Relaxed structures from a DFT study of Cu on C's site in SiC (F-43m)

They can include metastable forms, forms that only their symmetry keeps from distorting, and reference structures, such as a clean host or a free molecule. Many lattices were held, and may come from another functional.

A supercell with the defect (31 C, 1 Cu and 32 Si atoms, charge +2, net moment 1 μB), relaxed in r2SCAN:
64
Lattice="0 8.7081 0 -8.7081 0 0 0 0 8.7081" pbc="T T T"
Si -4.339 0.003 -0.001
Si -2.193 2.181 -0.001
Si -0.001 4.373 -0.001
Si -6.531 6.519 -0.001
Cu -7.62 1.091 1.088
C -3.266 1.092 1.088
C -5.416 3.296 1.099
C -1.116 3.296 1.077
C -7.62 5.446 1.088
C -3.266 5.446 1.088
C -5.416 7.596 1.077
C -1.116 7.596 1.099
Si -2.193 0.003 2.177
Si -4.339 2.181 2.177
Si -6.531 4.373 2.177
Si -2.2 4.38 2.191
Si -4.332 6.513 2.191
Si -0.001 6.519 2.177
Si -0.176 2.356 2.352
Si -6.356 8.536 2.353
C -5.416 1.104 3.293
C -1.116 1.081 3.292
C -7.609 3.296 3.292
C -3.268 3.272 3.268
C -5.441 5.444 3.268
C -1.092 5.448 3.268
C -7.631 7.596 3.293
C -3.264 7.621 3.268
Si -0.001 0.003 4.369
Si -6.531 2.181 4.369
Si -2.2 2.196 4.376
Si -4.352 4.36 4.356
Si -0.015 4.38 4.376
Si -6.517 6.512 4.376
Si -2.18 6.533 4.356
Si -4.332 8.697 4.376
C -7.62 1.092 5.442
C -3.266 1.092 5.442
C -5.441 3.272 5.44
C -1.092 3.272 5.444
C -7.62 5.446 5.442
C -3.266 5.446 5.442
C -5.44 7.621 5.444
C -1.092 7.621 5.44
Si -6.531 0.003 6.515
Si -4.332 2.196 6.509
Si -0.001 2.181 6.515
Si -6.517 4.38 6.509
Si -2.18 4.36 6.528
Si -4.352 6.533 6.528
Si -0.015 6.512 6.508
Si -2.2 8.697 6.508
C -5.416 1.081 7.592
C -1.116 1.104 7.592
C -7.631 3.296 7.592
C -3.264 3.272 7.617
C -5.441 5.448 7.617
C -1.092 5.444 7.617
C -7.609 7.596 7.592
C -3.268 7.621 7.617
Si -6.356 2.356 8.532
Si -0.176 8.536 8.532
Si -4.332 4.38 8.693
Si -2.2 6.513 8.693

A supercell with the defect (107 C, 1 Cu and 108 Si atoms, charge +2, net moment 1 μB), relaxed in r2SCAN:
216
Lattice="0 13.0622 0 -13.0622 0 0 0 0 13.0622" pbc="T T T"
Si -8.696 0.011 0
Si -10.886 10.861 0.005
Cu -11.799 1.108 1.068
C -7.62 1.09 1.087
C -3.269 1.087 1.089
C -9.762 3.31 1.082
C -5.443 3.267 1.087
C -1.097 3.276 1.074
C -11.974 5.447 1.083
C -3.271 5.447 1.083
C -7.604 5.459 1.088
C -9.795 7.62 1.088
C -5.44 7.621 1.087
C -1.092 7.619 1.088
C -11.976 9.791 1.093
C -7.613 9.789 1.086
C -3.275 9.788 1.093
C -1.112 11.947 1.106
C -9.786 11.953 1.088
C -5.445 11.973 1.089
Si -8.696 2.177 2.166
Si -4.361 2.178 2.178
Si -10.881 4.377 2.167
Si -6.529 4.357 2.175
Si -2.201 4.378 2.187
Si -8.703 6.536 2.177
Si -4.359 6.533 2.18
Si -0.002 6.537 2.176
Si -10.883 8.699 2.182
Si -6.525 8.701 2.181
Si -2.184 8.7 2.181
Si -8.677 10.851 2.197
Si -4.36 10.881 2.18
Si -0.007 10.85 2.191
Si -6.527 13.061 2.178
Si -2.204 13.057 2.182
Si -0.149 2.298 2.32
Si -10.755 12.831 2.408
C -9.786 1.089 3.285
C -5.445 1.088 3.266
C -1.112 1.07 3.291
C -11.96 3.272 3.272
C -7.625 3.263 3.261
C -3.267 3.264 3.266
C -9.796 5.444 3.263
C -5.444 5.441 3.265
C -1.09 5.444 3.265
C -11.975 7.618 3.268
C -7.616 7.617 3.267
C -3.27 7.616 3.267
C -9.794 9.786 3.275
C -5.443 9.793 3.268
C -1.098 9.785 3.273
C -11.996 11.893 3.346
C -7.614 11.969 3.27
C -3.271 11.969 3.27
Si -10.886 2.172 4.378
Si -6.53 2.179 4.353
Si -2.207 2.184 4.383
Si -8.708 4.355 4.353
Si -4.36 4.358 4.357
Si -0.014 4.377 4.377
Si -10.882 6.534 4.355
Si -6.53 6.529 4.355
Si -2.184 6.534 4.359
Si -8.699 8.697 4.362
Si -4.356 8.705 4.358
Si -0.005 8.697 4.362
Si -10.877 10.826 4.413
Si -6.523 10.877 4.362
Si -2.184 10.878 4.361
Si -8.677 13.042 4.388
Si -0.007 13.048 4.389
Si -4.36 13.059 4.358
C -11.976 1.084 5.448
C -9.797 3.265 5.442
C -5.444 3.265 5.44
C -1.091 3.265 5.444
C -11.97 5.446 5.445
C -7.62 5.441 5.439
C -3.268 5.441 5.441
C -9.795 7.617 5.445
C -5.443 7.618 5.443
C -1.094 7.616 5.445
C -7.617 9.794 5.445
C -3.269 9.794 5.445
C -5.443 11.971 5.446
C -7.613 1.091 5.45
C -3.275 1.083 5.451
C -11.981 9.769 5.47
C -9.794 11.964 5.453
C -1.098 11.966 5.454
Si -8.705 2.18 6.534
Si -4.359 2.18 6.533
Si -0.003 2.178 6.538
Si -10.882 4.357 6.533
Si -6.529 4.357 6.527
Si -2.184 4.36 6.534
Si -8.703 6.532 6.529
Si -4.356 6.532 6.531
Si -0.005 6.535 6.534
Si -10.882 8.696 6.543
Si -6.528 8.706 6.533
Si -2.182 8.706 6.533
Si -8.699 10.877 6.542
Si -4.356 10.881 6.534
Si -0.005 10.877 6.542
Si -10.883 13.057 6.54
Si -6.525 13.058 6.537
Si -2.184 13.058 6.539
C -9.795 1.089 7.619
C -5.44 1.09 7.618
C -1.092 1.088 7.62
C -11.975 3.268 7.617
C -7.615 3.268 7.614
C -3.268 3.267 7.616
C -9.794 5.447 7.614
C -5.442 5.443 7.616
C -1.093 5.445 7.616
C -11.975 7.621 7.618
C -7.618 7.621 7.618
C -3.268 7.619 7.62
C -9.795 9.794 7.622
C -5.443 9.796 7.621
C -1.094 9.794 7.623
C -11.975 11.971 7.621
C -7.617 11.972 7.622
C -3.27 11.972 7.623
Si -8.703 0 8.703
Si -0.002 0 8.702
Si -10.881 2.184 8.699
Si -6.521 2.182 8.697
Si -2.181 2.182 8.701
Si -8.697 4.366 8.694
Si -4.354 4.359 8.704
Si -0.003 4.363 8.698
Si -10.881 6.546 8.693
Si -6.527 6.536 8.703
Si -2.181 6.533 8.706
Si -8.703 8.71 8.707
Si -4.356 8.708 8.707
Si -0.005 8.705 8.704
Si -10.882 10.884 8.705
Si -6.53 10.884 8.71
Si -2.184 10.88 8.705
Si -4.359 13.059 8.706
C -11.974 1.094 9.792
C -7.604 1.089 9.78
C -3.271 1.094 9.792
C -9.789 3.279 9.781
C -5.439 3.269 9.792
C -1.094 3.271 9.789
C -7.615 5.448 9.791
C -3.267 5.445 9.794
C -11.978 5.473 9.766
C -9.794 7.625 9.792
C -5.442 7.622 9.795
C -1.093 7.623 9.794
C -11.97 9.794 9.793
C -7.62 9.8 9.798
C -3.268 9.798 9.798
C -9.796 11.976 9.795
C -5.444 11.974 9.798
C -1.09 11.974 9.795
Si -8.667 2.198 10.841
Si -10.872 4.417 10.822
Si -10.881 0.01 10.862
Si -6.529 0.001 10.882
Si -13.06 2.192 10.856
Si -4.358 2.181 10.881
Si -6.52 4.365 10.874
Si -2.181 4.359 10.88
Si -8.697 6.545 10.873
Si -4.354 6.535 10.88
Si -0.003 6.541 10.876
Si -10.882 8.706 10.882
Si -6.529 8.712 10.882
Si -2.184 8.705 10.879
Si -8.708 10.886 10.884
Si -4.36 10.882 10.881
Si -0.014 10.862 10.862
Si -2.201 13.052 10.861
C -9.762 1.095 11.93
C -11.986 3.351 11.888
C -5.443 1.09 11.972
C -1.097 1.103 11.963
C -7.609 3.275 11.964
C -3.267 3.268 11.971
C -5.439 5.447 11.97
C -9.789 5.458 11.96
C -1.094 5.45 11.968
C -11.975 7.622 11.971
C -7.615 7.625 11.971
C -3.268 7.623 11.972
C -9.797 9.797 11.974
C -5.444 9.799 11.974
C -1.091 9.795 11.974
C -11.96 11.967 11.967
C -7.625 11.978 11.976
C -3.268 11.973 11.974
Si -10.715 2.422 12.817
Si -0.149 12.919 12.941
Si -13.06 4.383 13.047
Si -8.667 4.399 13.041
Si -4.361 -0.001 13.061
Si -6.526 2.182 13.057
Si -2.199 2.178 13.061
Si -4.358 4.358 13.058
Si -10.881 6.54 13.055
Si -6.521 6.542 13.057
Si -2.181 6.538 13.057
Si -8.705 8.705 13.059
Si -4.359 8.706 13.059
Si -0.003 8.701 13.061
Si -6.53 10.886 13.06
Si -2.207 10.855 13.055

A supercell with the defect (31 C, 1 Cu and 32 Si atoms, charge +2, net moment 1 μB), relaxed in HSE06 with r2SCAN's correction to the forces for the k-mesh:
64
Lattice="0 8.6873 0 -8.6873 0 0 0 0 8.6873" pbc="T T T"
Cu -7.603 1.084 1.088
C -3.256 1.087 1.084
C -5.4 3.287 1.096
C -1.111 3.286 1.072
C -7.6 5.431 1.084
C -3.256 5.431 1.084
C -5.402 7.577 1.072
C -1.112 7.575 1.096
Si -2.184 0.003 2.169
Si -4.325 2.176 2.169
Si -6.511 4.362 2.169
Si -2.191 4.37 2.182
Si -8.684 6.503 2.169
Si -4.318 6.496 2.182
Si -0.182 2.361 2.354
Si -6.326 8.505 2.354
C -5.402 1.099 3.282
C -1.112 1.076 3.284
C -7.588 3.286 3.282
C -3.258 3.262 3.259
C -5.426 5.429 3.259
C -1.087 5.433 3.258
C -7.612 7.575 3.284
C -3.255 7.601 3.258
Si -4.338 4.35 4.342
Si -2.171 6.517 4.342
Si -8.684 0.003 4.356
Si -6.512 2.175 4.355
Si -2.192 2.189 4.363
Si -0.01 4.37 4.363
Si -6.498 6.496 4.363
Si -4.318 8.677 4.363
C -7.6 1.087 5.428
C -3.256 1.087 5.428
C -5.426 3.262 5.426
C -1.087 3.262 5.43
C -7.6 5.431 5.428
C -3.256 5.431 5.428
C -5.426 7.601 5.43
C -1.087 7.601 5.426
Si -6.511 0.003 6.497
Si -8.684 2.176 6.497
Si -4.318 2.19 6.49
Si -2.17 4.35 6.51
Si -6.498 4.369 6.49
Si -4.338 6.517 6.51
Si -0.01 6.496 6.49
Si -2.191 8.677 6.49
C -5.4 1.076 7.572
C -1.111 1.099 7.574
C -7.612 3.287 7.572
C -3.254 3.262 7.598
C -5.426 5.433 7.598
C -1.087 5.429 7.598
C -7.588 7.577 7.574
C -3.258 7.601 7.598
Si -6.33 2.357 8.502
Si -0.182 8.505 8.498
Si -4.325 0.003 8.683
Si -2.183 2.175 8.684
Si -8.684 4.362 8.683
Si -4.318 4.369 8.669
Si -6.512 6.504 8.684
Si -2.192 6.496 8.67

A supercell with the defect (31 C, 1 Cu and 32 Si atoms, charge +2, net moment 1 μB), relaxed in PBEsol with r2SCAN's correction to the forces for the k-mesh:
64
Lattice="0 8.7165 0 -8.7165 0 0 0 0 8.7165" pbc="T T T"
Cu -7.659 1.056 1.121
C -3.266 1.092 1.087
C -5.426 3.29 1.104
C -1.12 3.304 1.071
C -7.625 5.45 1.087
C -3.268 5.448 1.085
C -5.412 7.596 1.071
C -1.111 7.605 1.096
Si -2.188 0.005 2.173
Si -4.337 2.184 2.177
Si -6.532 4.379 2.177
Si -2.199 4.387 2.191
Si -8.711 6.529 2.173
Si -4.329 6.517 2.191
Si -0.18 2.386 2.358
Si -6.329 8.536 2.359
C -5.411 1.107 3.299
C -1.11 1.082 3.289
C -7.609 3.304 3.299
C -3.268 3.275 3.269
C -5.442 5.448 3.269
C -1.088 5.454 3.267
C -7.634 7.606 3.289
C -3.262 7.628 3.267
Si -8.711 0.005 4.366
Si -6.532 2.184 4.37
Si -2.196 2.199 4.375
Si -4.353 4.363 4.358
Si -0.012 4.387 4.378
Si -6.517 6.52 4.375
Si -2.176 6.54 4.355
Si -4.329 8.704 4.378
C -7.625 1.092 5.445
C -3.268 1.093 5.447
C -5.445 3.272 5.446
C -1.09 3.274 5.447
C -7.623 5.448 5.447
C -3.266 5.45 5.445
C -5.442 7.626 5.447
C -1.088 7.628 5.44
Si -6.532 0.001 6.516
Si -8.715 2.184 6.516
Si -4.339 2.197 6.518
Si -6.519 4.377 6.518
Si -2.18 4.363 6.531
Si -4.353 6.537 6.531
Si -0.012 6.517 6.507
Si -2.199 8.704 6.507
C -5.426 1.074 7.605
C -1.121 1.107 7.59
C -7.642 3.29 7.605
C -3.268 3.271 7.623
C -5.445 5.449 7.623
C -1.09 5.448 7.62
C -7.609 7.595 7.59
C -3.268 7.626 7.62
Si -0.181 8.535 8.507
Si -6.376 2.34 8.555
Si -4.337 0.001 8.711
Si -2.191 2.184 8.711
Si -8.715 4.379 8.711
Si -4.339 4.377 8.697
Si -6.532 6.525 8.711
Si -2.197 6.519 8.695
